Simulation summary

Zn$_2$Ga$_3$AlO$_8$ [R-3m] was studied in mBJ, where its computed band-gap energy equals 4.85 eV. Within HSE, Hg2Cd3Te5 [R3m] (on the lattice of Hg2Zn3Te5) is found to have a computed band-gap energy of 1.06 eV. Within r²SCAN, cadmium metaniobate (CdNb$_2$O$_6$) [C2/m] ((001) in-plane biaxial strain of -3.6%, no out-of-plane cell relaxation) is found to have a computed band-gap energy of 3.68 eV. Na2La2SbCl5 [I4/mmm] (at 1 GPa) was studied in vdW-DF-C09, where its computed band-gap energy equals 0.00 eV. Ca$_2$HfNb$_3$Ir$_4$ [C222] (at a pressure of 6 GPa) was studied in HSE, where its computed band-gap energy equals 0.00 eV. C$_3$H$_7$NO$_2$Se [P2$_1$2$_1$2$_1$] was studied in rVV10, where its computed band-gap energy equals 3.99 eV. Within AM05, CaNiCl$_4$ [I4/mcm] (remark: doubtful: the gap is so narrow that the bands may be crossed or inverted) is found to have a computed band-gap energy of 0.02 eV. BaMn2Si2 [I4/mmm] was studied in r²SCAN (remark: doubtful: it relaxed to a cell whose proportions differ from the given one's by over 8%), where its computed band-gap energy equals 0.00 eV. Within HSE, Ca$_3$NiMnO$_6$ [R-3c] ((11-20) plane strained biaxially by -3.6%) (remark: not the ground state) is found to have a computed band-gap energy of 4.02 eV. Within HSE06+D3(BJ), Hf3Ti2S5Se5 [Cm] (-3% biaxial strain in the (010) plane, other dimensions held) is found to have a computed band-gap energy of 0.44 eV. Within PBEsol+DMFT, MnS$_6$F$_2$ [C2/m] ((010) plane strained biaxially by -1.2%) is found to have a computed band-gap energy of 2.12 eV. CrB-type manganese monoboride ((001) plane strained biaxially by +3%) was studied in HSE, where its computed band-gap energy equals 0.00 eV. Experiment gives unstrained MnB (Pnma) a band gap of 0 eV (a metal, no gap). tellurantimony (antimony telluride) (+1.2% shear, axes [11-20] and [1-100]) was studied in M06-SX, where its computed band-gap energy equals 0.52 eV. Experiment gives unstrained Sb2Te3 (rhombohedral tetradymite-type, R-3m) a band gap of 0.26 eV (4.2 K, tunnelling spectroscopy). Ni$_4$Pt$_5$Cu [P4/mmm] was studied in GGA-PBEsol, where its computed band-gap energy equals 0.00 eV. Within GGA-PBEsol, MgSn2O3 [P3m1] (on the lattice of MgZn2O3) (remark: doubtful: a control may not isolate what it is meant to, or may not be quite as described) is found to have a computed band-gap energy of 0.00 eV. Within BEEF-vdW, VCo$_5$Al$_2$ [R-3m] is found to have a computed band-gap energy of 0.00 eV. V$_5$Ge$_3$ [P6$_3$/mcm] ((0001) plane strained biaxially by -3%) was studied in GGA-PBEsol, where its computed band-gap energy equals 0.00 eV. Experiment gives unstrained V5Ge3 (I4/mcm) a band gap of 0 eV (metallic, no gap). Cd$_3$ZnS$_4$ [R-3m] (at a pressure of 4 GPa) was studied in B1WC, where its computed band-gap energy equals 1.04 eV. Within HSE, HfZrIr$_6$B [F-43m] ((001) plane strained biaxially by +3%) is found to have a computed band-gap energy of 0.00 eV. Within HSE, Cd$_3$Sn$_4$GeO$_8$ [Pm] (at a pressure of 3 GPa) is found to have a computed band-gap energy of 0.51 eV. Within HSE, ZrNi2Si2 [I4/mmm] (+2% biaxial strain in the (100) plane, other dimensions held) is found to have a computed band-gap energy of 0.00 eV. Within GGA-PBEsol, Sc6Cu2ZnAg3 [I4mm] is found to have a computed band-gap energy of 0.00 eV. Within GW (G₀W₀@LDA), W2S2SeTe [P3m1] (remark: doubtful: the step to a band edge, which was taken from another method's bands, may not hold here) is found to have a computed band-gap energy of 1.16 eV. Within vdW-DF-cx, InSnCrCl$_6$ [P3] is found to have a computed band-gap energy of 1.36 eV. BaSr$_2$ZnTe$_4$ [P2/m] was studied in HSE, where its computed band-gap energy equals 1.22 eV. SiGe$_3$ [P3m1] was studied in r²SCAN, where its computed band-gap energy equals 0.40 eV. B2 CoGa [Pm-3m] was studied in r²SCAN-L, where its computed band-gap energy equals 0.00 eV. ZnTa$_4$In$_5$ [P4/mmm] (keeping the ZnZr$_4$In$_5$ lattice) was studied in GGA-PBEsol, where its computed band-gap energy equals 0.00 eV. Within LDA, CsScS2 [P63/mmc] is found to have a computed band-gap energy of 1.38 eV. silver copper sulfide (AgCuS) [Cmcm] ((001) plane strained biaxially by -1%) was studied in HSE, where its computed band-gap energy equals 0.65 eV. In experiments on unstrained AgCuS (room-temperature orthorhombic (beta), Cmc21), the band gap is 0.9 eV (optical diffuse reflectance). Within TPSS, MoTiCSi [R3m] (at a pressure of 3 GPa) is found to have a computed band-gap energy of 0.00 eV. Within GFN1-xTB (tight binding), spinel ZnTi$_2$O$_4$ ((111) plane strained biaxially by -1%) is found to have a computed band-gap energy of 0.00 eV.